First-principles data

LaCuOTe (lanthanum copper oxytelluride) (P4/nmm); DD-r2SCANH with spin-orbit coupling; theoretical band gap: 2.12 eV [expt.: band gap 2.4 eV (powder, optical measurement)]
AsTe2 (C2/m), (20-1) surface; r2SCAN+D4; ionization potential: 4.55 eV
CaCu2Al (P63/mmc), (0001) surface, slab: large; r2SCAN; adsorption energy of Cl by r2SCAN: -3.22 eV
Ag2MgSnTe4 (silver magnesium tin telluride) (I-42m); r2SCAN+rVV10; shear modulus: 12 GPa; Young's modulus: 33 GPa
betaII-lithium zinc silicate; r2SCAN; mean electron mass: 0.47 electron masses
ordered CdTe0.25S0.75 (P-43m); r2SCAN; energy of formation: -0.72 eV per atom
Ra8HfZr7O24 (radium hafnium zirconium oxide) (I4/mmm); r2SCAN; volume: 15.3 Å³ per atom
α-magnesium pyrovanadate; DD-RSH-CAM; theoretical excess of the least direct gap over the band gap by DD-RSH-CAM: 0.02 eV
Ga2SiTe (P-4m2); r2SCAN+rVV10; bulk modulus: 60 GPa
YTaC2 (Pnma); r2SCAN; net moment: 0.00 μB per atom
SrNi3B (Imma), (011) surface; r2SCAN; adsorption energy of whole H2S in r2SCAN: -1.16 eV
SrAcIn intermetallic (P63/mmc); r2SCAN; energy of formation: -0.46 eV per atom
Sm2Fe15Co2 (Cm); r2SCAN; density: 7.95 g/cm³; energy above competing phases: 49 meV/atom; states at Fermi level: 0.53 per eV per atom
Zn7Be8IrS16 (zinc beryllium iridium sulfide) (P1); r2SCAN (remark: the magnetic order is undecided); net moment: 0.09 μB per atom
Cs2HgBr4 (cesium tetrabromomercurate(II)) (Pnma); r2SCAN; volume: 41.8 Å³ per atom [expt.: volume 40.19 Å³/atom (diffraction)]
Y6CoBi2 (Imm2); r2SCAN+rVV10; density: 6.71 g/cm³; energy above competing phases: 13 meV/atom; cohesive energy: 4.58 eV/atom; states at Fermi level: 0.47 per eV per atom